Calculated properties

| formula | symmetry | case | expt. | functional | result |
|---|---|---|---|---|---|
| RaSnF6 | #148 | under 6 GPa pressure | - | PET-MAD-S 1.6 (machine-learned potential) | average volume per atom 14 Å³/atom |
| Zr3Zn2In | #123 | - | - | optB86b-vdW | DOS within ~0.4 eV of EF 0.830 states/eV per atom |
| Au2SnSTe2 | #156 | lattice parameters set to In2SnSTe2 values | - | GGA-PBEsol | calculated VBM–CBM gap 0.0 eV |
| HfSiSe | P4/nmm | - | volume = 18.27 Å³/atom (diffraction) | PET-OMAD-S (machine-learned potential) | average volume per atom 18 Å³/atom |